Computed values

SevenNet-0 (machine-learned potential) gives Mg5Cd2O7 [I4/mmm] an enthalpy of formation of -2.15 eV per atom.
PET-OMat-S (machine-learned potential) predicts that melilite-type Ba2CoSi2O7 (shear strain of +1.5% between the [110] and [001] directions) has a total energy per atom referenced to zero strain of 0.453 meV atom⁻¹ and a σ_shear of 0.604 GPa.
WC predicts that IrCoNi2Si4 [Pm, No. 6] has a DOS within ~0.2 eV of EF of 0.356 states/eV per atom.
GW (G0W0@PBEsol) predicts that wurtzite AlSb [P63mc] has a theoretical minimum direct band gap of 1.642 eV. Measurements on AlSb (F-43m) find a smallest direct gap of 2.2 eV (Gamma-point gap).
r2SCAN+D3(BJ) predicts that AsGaSe2Te [R3m, No. 160] has an average volume per atom of 24.2 A^3/atom.
PBE gives Ag2CuAl2 [Immm, No. 71] ((001) plane strained biaxially by +1%, remaining dimensions unchanged) a DOS within ~0.2 eV of EF of 0.299 states/eV per atom, a total energy per atom referenced to zero strain of 1.966 meV atom⁻¹ and a ⟨σ∥⟩ (tension positive) of 2.019 GPa.
PBE+U predicts that NiZnSiO4 [Pnma, No. 62] has a net spin moment of 0.00 μB/atom.
PET-OMAD-S (machine-learned potential) gives wurtzite gallium phosphide [P63mc, No. 186] an average volume per atom of 20.1 A^3/atom. In experiments on GaP (F-43m), the volume is 20.24 Å³/atom (diffraction).
PBE predicts that La3Fe13B2 [P6/mmm, No. 191] has a max. atomic spin moment ms of 2.440 Bohr magnetons.
r2SCAN gives ScGa3Al4N8 [Cm, No. 8] a theoretical bandgap of 3.61 eV.
optB88-vdW gives CsCl-type LaAg [Pm-3m, No. 221] a DOS within ~0.2 eV of EF of 1.234 states/eV per atom, a Fermi-surface average of vF of 4.198 10⁵ m/s, an arithmetic mean of the Voigt and Reuss shear moduli of 13.91 GPa, a Young's modulus (Voigt–Reuss–Hill average) of 38.40 GPa, a C11 of 62.27 GPa and a C12 of 48.94 GPa. When it is measured, the C11 is 60.3 GPa (270 K, elastic constant measurement) and the C12 is 43.2 GPa (270 K, elastic constant measurement).
LAK gives BaSrZrTiO6 [Pmm2] a theoretical bandgap of 2.97 eV.